Simulation summary

Calculations on AlGaTeSe4 in I-4 with PBEsol+D3(BJ) yield a me* of 0.20 m₀.
With PBEsol, we obtain for Zr2TiGa2 in P4/mbm an enthalpy of formation of -0.55 eV atom⁻¹.
With PBEsol, we obtain for CdIrRhAl in F-43m (remark: doubtful) a DOS within ~0.4 eV of EF of 0.386 states/eV per atom.
Calculations on Bi_Mg (site 2 of 2) in magnesium sulfide in Pmmn (1 in 24) with PET-OMat-S (machine-learned potential) yield an energy of substitution of 3.49 eV.
With r2SCAN, we obtain for neutral V_Sr in SrTa3O6 in R3m (50-atom cell, from the pure elements) an E_form of -3.02 eV.
Calculations on a (100)-oriented film of Rb2NbO3F (about 10 Å thick, with Na for the outermost Rb) with HSEsol yield an ionisation energy of 5.78 eV.
With r2SCAN, we obtain for K substituting for Sr in SrAu4In in F-43m (25% K) (remark: doubtful: the k-mesh, or the interpolation on it, may be too coarse) a reflectivity at 589 nm of 65.78 %, a refractive index n (λ = 589 nm) of 2.127 and a k (589 nm) of 3.884.
With r2SCAN+SOC, we obtain for a Ca4SnP(101) slab in P4/mmm (4.1 Å film) a workfunction of 2.20 eV.
With r2SCAN, we obtain for a neutral O interstitial in Ca6GeO8 in Fm-3m (30-atom cell, from the pure elements) an E_form of 0.46 eV.
Calculations on a La2Sb(001) slab in Pnma (15.7 Å film) with HSE12 yield a calculated bandgap energy of 0.00 eV. Measurements on bulk La2Sb (I4/mmm) find a band gap of 0 eV (a metal, no gap).
With r2SCAN, we obtain for Ag2CuAl2 in R3m a DOS within ~0.2 eV of EF of 0.221 states/eV per atom.
With HSE06, we obtain for the (001) surface of Ge5Si in P21 (11.8 Å film, hydrogen-capped) a calculated bandgap energy of 1.59 eV.
With MACE-MPA-0 (machine-learned potential), we obtain for Pd2Ni in I4/mmm a volume per atom of 14.0 A^3/atom.
Calculations on Mn_Ta in C15 TaV2 in Fd-3m (1 in 8) with PBEsol yield a DOS within ~0.4 eV of EF of 1.180 states/eV per atom, a net spin magnetisation per cell of 0.008 μB and a largest local magnetic moment (spin contribution) of 1.447 μB.
With r2SCAN, we obtain for In_Mo (3-fold site) in HfMoCN in P31m (1 in 9) an energy of substitution of 1.65 eV.
With HSE06, we obtain for NbCu2 in P6/mmm a DOS within ~0.2 eV of EF of 0.216 states/eV per atom and a Fermi velocity averaged over the Fermi surface of 6.560 10⁵ m/s.
Calculations on a ScZr4N5(110) slab in I4/m (20.3 Å film) with r2SCAN yield a workfunction of 2.17 eV.
Calculations on a barium germanate(100) slab in P212121 (9.1 Å film) with rigid-ion Morse (force field) yield a specific surface energy of 1.01 J m⁻².
With LDA, we obtain for neutral Cl_Br in Tl2WCl4Br2 in C2/m (36-atom cell, from the pure elements) (remark: doubtful: it includes the strain energy of another functional's geometry) an E_form of -0.21 eV.
Calculations on Ti2VMoC4 in R3m with HSE12s yield a calculated bandgap energy of 0.00 eV.
With HSE06, we obtain for Hf substituting for Ta in TaIrSi in Pnma (12.5% Hf) a DOS within ~0.4 eV of EF of 0.218 states/eV per atom.
Calculations on a Ca2LaIr(001) slab in Pnma (9.8 Å film) with r2SCAN yield a specific surface energy of 0.77 J m⁻².
Calculations on a SrNi2Sb2(100) slab in P4/nmm (6.7 Å film) with HSE06 yield a calculated bandgap energy of 0.00 eV.
Calculations on a Ca3Ag2(100) slab in P4/mbm (4.0 Å film) with r2SCAN yield a specific surface energy of 0.72 J m⁻².
With HISS+SOC, we obtain for La2Ir2Al2Ga in C2/m a DOS within ~0.4 eV of EF of 0.423 states/eV per atom and a ΔH_mix relative to La2Ir2Al3 (C2/m) and La2Ir2Ga3 (C2/m) of 3.667 meV/atom.
Calculations on SnSi3C in Imm2 with OFR2 (remark: doubtful: it includes the strain energy of another functional's geometry) yield an enthalpy of formation of 0.34 eV atom⁻¹.
With LDA, we obtain for Zr2Mn3Ge4 in Fmmm a DOS within ~0.4 eV of EF of 0.574 states/eV per atom, an electron spin polarization in an energy window around EF of 13.91 % and a largest local magnetic moment (spin contribution) of 1.887 μB.
Calculations on Bi_Sn in RhSn2 in Fm-3m (1 in 16) with r2SCAN+SOC (remark: doubtful) yield an energy of substitution of 0.61 eV.
Calculations on Nb_Ta (next to 4 Co and 8 Ru) in Ta2Ru5Co in P4/mmm (25% Nb) with r2SCAN yield a DOS within ~0.4 eV of EF of 1.082 states/eV per atom.
Calculations on PtCuAl4 in C2/m with PBEsol yield a Debye temperature from elastic constants of 367.2 K.
With r2SCAN, we obtain for neutral Sr_Al (site 1 of 3) in Sr2Zn3InAl4 in P-4m2 (30-atom cell) an average outward breathing displacement of the defect's nearest neighbours of 0.269 angstrom and a largest displacement of a host atom of 0.285 angstrom.
With WC, we obtain for a dibarium silicide(001) slab in Pnma (14.9 Å film) an EA of 1.91 eV.